Simulation summary

Task: estimate the r²SCAN+U result for zircon-type CrLuO<sub>4</sub>.
Answer: volume 13 Å³/atom
In the lab, CrLuO4 (I41/amd) shows a volume of 12.71 Å³/atom (diffraction).

Task: estimate the r²SCAN result for trigonal FeGaMn [P3m1].
Answer: volume 13 Å³/atom

Q: What does r²SCAN+rVV10 give for tetragonal OTeZr [P4/nmm]?
A: The volume is 20 Å³/atom.

Task: estimate the r²SCAN result for monoclinic NiScY [P2<sub>1</sub>/m].
Answer: volume 21 Å³/atom

Q: What does HSE06+D3 give for MoSe2 [R3m]?
A: The volume is 19 Å³/atom.

Q: What does r²SCAN give for Sc2Mn3Al [C2]?
A: The volume is 18 Å³/atom.

Task: estimate the r²SCAN+rVV10 result for NdTeF [P4/nmm].
Answer: volume 22 Å³/atom

Task: estimate the r²SCAN result for defect chalcopyrite HgGa2Se4 [I-4].
Answer: volume 26 Å³/atom

Q: What does r²SCAN+rVV10 give for Hf2ZrO [Cc]?
A: The volume is 17 Å³/atom.

Q: What does GGA-PBEsol give for orthorhombic In<sub>4</sub>Mg<sub>2</sub>Ti [Cmmm]?
A: The volume is 22 Å³/atom.

Task: estimate the r²SCAN result for monoclinic Bi<sub>2</sub>Ir [P2<sub>1</sub>/c].
Answer: volume 25 Å³/atom

Q: What does HSEsol give for Li2MgGeTe4 [I-4]?
A: The volume is 30 Å³/atom.